Simulation summary

We ran r2SCAN+U and HSE06 on orthoferrite TmFeO3 and found that its electronic dielectric constant is 4.93, its vibrational part of the static dielectric constant is 18.9, its RI is 2.22, its birefringence is 0.060, its electronic zero-frequency reflectivity R(0) is 0.144 and its electronic polarizability is 7.42 Å³ per formula unit.
When LiRb2PO4 in Cmc21 is calculated with DFT-r2SCAN, the electronic dielectric constant is 2.44, the vibrational part of the static dielectric constant is 4.40, the RI is 1.56, the birefringence is 0.002, the electronic zero-frequency reflectivity R(0) is 0.048 and the electronic polarizability is 9.66 Å³ per formula unit.
When OsPS in P21/c is calculated with DFT-HSE06, the electronic dielectric constant is 13.6, the RI is 3.69, the birefringence is 0.121, the electronic zero-frequency reflectivity R(0) is 0.329 and the electronic polarizability is 8.79 Å³ per formula unit.
When Sr3O(CO4) in I4/mcm is calculated with DFT-r2SCAN (remark: has imaginary modes), the electronic dielectric constant is 3.34, the RI is 1.83, the birefringence is 0.004, the electronic zero-frequency reflectivity R(0) is 0.086, the electronic polarizability is 12.2 Å³ per formula unit and the largest ω_LO among the polar modes is 1066 cm-1.
We ran r2SCAN+U+rVV10 and HSE06 on (NH4)2VO(P2O7) in P4bm (remark: has imaginary modes) and found that its electronic dielectric constant is 2.55, its RI is 1.60, its birefringence is 0.059, its electronic zero-frequency reflectivity R(0) is 0.053, its electronic polarizability is 15.8 Å³ per formula unit and its largest ω_LO among the polar modes is 3537 cm-1.
When V2MgO4 in Cm is calculated with DFT-HSE06, the electronic dielectric constant is 4.32, the RI is 2.08, the birefringence is 0.122, the electronic zero-frequency reflectivity R(0) is 0.123 and the electronic polarizability is 9.37 Å³ per formula unit.
We ran r2SCAN+U and HSE06 on 2H-silver ferrite in P63/mmc and found that its electronic dielectric constant is 6.12, its vibrational part of the static dielectric constant is 7.35, its RI is 2.47, its birefringence is 0.132, its electronic zero-frequency reflectivity R(0) is 0.180 and its electronic polarizability is 7.52 Å³ per formula unit.
As measured, Mg2GeO4 (Fd-3m) has a refractive index of 1.769 (powder, at 589 nm, grain immersion in white light). We ran DFT-HSE06 on Mg2GeO4 in Imma and found that its electronic dielectric constant is 3.09, its RI is 1.76, its birefringence is 0.085, its electronic zero-frequency reflectivity R(0) is 0.075 and its electronic polarizability is 7.07 Å³ per formula unit.
When CrMn2Pb2O9 in P-1 is calculated with DFT-HSE06, the electronic dielectric constant is 5.51, the RI is 2.35, the birefringence is 0.230, the electronic zero-frequency reflectivity R(0) is 0.162 and the electronic polarizability is 26.3 Å³ per formula unit.
We ran DFT-r2SCAN on Y4Ti2Nb2O15 in Imm2 (remark: has imaginary modes) and found that its electronic dielectric constant is 5.46, its RI is 2.34, its birefringence is 0.076, its electronic zero-frequency reflectivity R(0) is 0.160, its electronic polarizability is 37.9 Å³ per formula unit and its largest ω_LO among the polar modes is 764 cm-1.
When ZnYCsSe3 in Cmcm is calculated with DFT-HSE06, the electronic dielectric constant is 4.89, the RI is 2.21, the birefringence is 0.280, the electronic zero-frequency reflectivity R(0) is 0.142 and the electronic polarizability is 24.0 Å³ per formula unit.
We ran DFT-HSE06 on GaAgTeS in Cc and found that its electronic dielectric constant is 7.30, its RI is 2.70, its birefringence is 0.089, its electronic zero-frequency reflectivity R(0) is 0.211 and its electronic polarizability is 16.4 Å³ per formula unit.
We ran DFT-HSE06 on ZnIn3AsTe4 in P1 and found that its electronic dielectric constant is 8.85, its RI is 2.98, its birefringence is 0.027, its electronic zero-frequency reflectivity R(0) is 0.247 and its electronic polarizability is 50.1 Å³ per formula unit.
We ran r2SCAN and PBEsol+U on Ca3IrO6 in P21/c and found that its electronic dielectric constant is 7.37, its vibrational part of the static dielectric constant is 13.0, its RI is 2.72, its birefringence is 0.208, its electronic zero-frequency reflectivity R(0) is 0.213 and its electronic polarizability is 20.7 Å³ per formula unit.
We ran r2SCAN+U and HSE06 on TaMoO5 in C2/c (remark: has imaginary modes) and found that its electronic dielectric constant is 5.95, its RI is 2.44, its birefringence is 0.454, its electronic zero-frequency reflectivity R(0) is 0.175, its electronic polarizability is 12.6 Å³ per formula unit and its largest ω_LO among the polar modes is 985 cm-1.
When melilite-type strontium zinc silicate is calculated with DFT-HSE06, the electronic dielectric constant is 2.74, the RI is 1.65, the birefringence is 0.007, the electronic zero-frequency reflectivity R(0) is 0.061 and the electronic polarizability is 14.5 Å³ per formula unit.
When lanthanum fluoride selenide (LaSeF) in P-6m2 is calculated with DFT-HSE06, the electronic dielectric constant is 5.52, the RI is 2.35, the birefringence is 0.090, the electronic zero-frequency reflectivity R(0) is 0.162 and the electronic polarizability is 9.22 Å³ per formula unit.
We ran DFT-HSE06 on 6H-perovskite Ba4Sb2O9 in P63/mmc and found that its electronic dielectric constant is 3.38, its RI is 1.84, its birefringence is 0.027, its electronic zero-frequency reflectivity R(0) is 0.087 and its electronic polarizability is 27.9 Å³ per formula unit.
When ScNiF6 in R-3 is calculated with r2SCAN+U and PBEsol+U, the electronic dielectric constant is 3.03, the vibrational part of the static dielectric constant is 5.77, the RI is 1.74, the birefringence is 0.037, the electronic zero-frequency reflectivity R(0) is 0.073 and the electronic polarizability is 10.0 Å³ per formula unit.
We ran DFT-HSE06 on Mo2La2O7 in Pnnm and found that its electronic dielectric constant is 5.99, its RI is 2.45, its birefringence is 0.360, its electronic zero-frequency reflectivity R(0) is 0.176 and its electronic polarizability is 22.0 Å³ per formula unit.
When Sr2MnO6H6 in P21/c is calculated with r2SCAN+U and HSE06, the electronic dielectric constant is 2.84, the vibrational part of the static dielectric constant is 10.8, the RI is 1.69, the birefringence is 0.005, the electronic zero-frequency reflectivity R(0) is 0.065 and the electronic polarizability is 13.5 Å³ per formula unit.
When SnMnGeO5 in C2/c is calculated with DFT-HSE06, the electronic dielectric constant is 3.57, the RI is 1.89, the birefringence is 0.060, the electronic zero-frequency reflectivity R(0) is 0.095 and the electronic polarizability is 10.8 Å³ per formula unit.
We ran DFT-HSE06 on Ba6N2Te3 in R-3c and found that its electronic dielectric constant is 5.92, its RI is 2.43, its birefringence is 0.002, its electronic zero-frequency reflectivity R(0) is 0.174 and its electronic polarizability is 55.1 Å³ per formula unit.
When In2ZnTeSe3 in P1 is calculated with DFT-HSE06, the electronic dielectric constant is 7.02, the RI is 2.65, the birefringence is 0.063, the electronic zero-frequency reflectivity R(0) is 0.204 and the electronic polarizability is 31.8 Å³ per formula unit.